Calculated properties

1. BaSrZnTeO6 (F-43m): HSE06 average volume per atom 13.0 Å3/atom
2. In4Ga2NPSb4 (Pmm2): PET-OMat-S (machine-learned potential) average volume per atom 28.4 Å3/atom
3. BaCuSnGe2 (I4mm): MACE-MPA-0 (machine-learned potential) average volume per atom 24.0 Å3/atom
4. Nb2MoPd (P4/mmm): HISS average volume per atom 16.4 Å3/atom
5. MgRuGa (Pmmm): LAK average volume per atom 18.7 Å3/atom
6. CsKAg2O4 (C2): HISS+SOC average volume per atom 23.2 Å3/atom
7. BaMgSbF (P4/nmm): rev-vdW-DF2 average volume per atom 26.7 Å3/atom
8. ZrPtIn (P-62m): HSEsol average volume per atom 19.0 Å3/atom
9. LiInSi2O6 (C222): HSE06 average volume per atom 14.4 Å3/atom [observed: LiInSi2O6 (C2/c): volume = 11.19 Å³/atom (diffraction)]
10. GaAl3As3Bi (Pmm2): PBEsol average volume per atom 24.8 Å3/atom
11. CsRb2InBr4 (P2/m), uniaxial strain ∥ [010]: +1.2%: PET-MAD-S 1.6 (machine-learned potential) average volume per atom 42.1 Å3/atom
12. NbMo2Se2Te4 (P3m1), pressurized to 3 GPa: rVV10 average volume per atom 24.3 Å3/atom
13. Sc2NiZn (Amm2): SevenNet-l3i5 (machine-learned potential) average volume per atom 18.5 Å3/atom
14. K3AuC4N4 (R3c): PBEsol average volume per atom 20.0 Å3/atom
15. Ba2SiSe4 (P21/m): r2SCAN average volume per atom 30.9 Å3/atom
16. Sm6ZnCu2Al3 (Cmmm): PET-OMat-S (machine-learned potential) average volume per atom 23.9 Å3/atom
17. AuCuCoSn (P3m1), pressurized to 10 GPa: LDA average volume per atom 15.1 Å3/atom
18. In2Al3As3P2 (Imm2), pressurized to 8 GPa: PBEsol average volume per atom 21.7 Å3/atom
19. sodium peroxide (C2/m): r2SCAN+D4 average volume per atom 13.4 Å3/atom [observed: NaO (P-62m): volume = 12.40 Å³/atom (diffraction)]
20. Zn2Sc6O (Fm-3m): PBEsol+U average volume per atom 18.2 Å3/atom
21. Hf4InPC2 (P-6m2): r2SCAN average volume per atom 16.4 Å3/atom
22. Li2HgI4 (I-42m), pressurized to 0.5 GPa: r2SCAN+rVV10 average volume per atom 34.4 Å3/atom
23. Sr2ZnO2I2 (C2/m): r2SCAN average volume per atom 25.1 Å3/atom
24. HgSe (R3m): optB88-vdW average volume per atom 30.6 Å3/atom [observed: HgSe (F-43m): volume = 28.15 Å³/atom (diffraction)]
25. TiSi (Fm-3m): PBEsol average volume per atom 16.0 Å3/atom
26. PdNiGa (P4/nmm): HSE06 average volume per atom 13.4 Å3/atom
27. mercuric oxide (R3m): MACE-MPA-0 (machine-learned potential) (remark: doubtful: it relaxed to a cell whose proportions differ from the given one's by over 8%) average volume per atom 18.7 Å3/atom [observed: HgO (Imm2): volume = 16.13 Å³/atom (diffraction)]
28. HfNbInC (P-3m1): MS-PBEl average volume per atom 16.6 Å3/atom
29. Y3Ni2Cu (P4/mmm): PET-OMat-S (machine-learned potential) average volume per atom 19.8 Å3/atom
30. BaPb3S4 (Cmmm): PET-OMAD-S (machine-learned potential) average volume per atom 27.3 Å3/atom
31. Li3HfZr2Se6 (P-31m): HSE06 average volume per atom 19.8 Å3/atom
32. Sc2Co3Ga (R-3m): r2SCAN+rVV10 average volume per atom 13.7 Å3/atom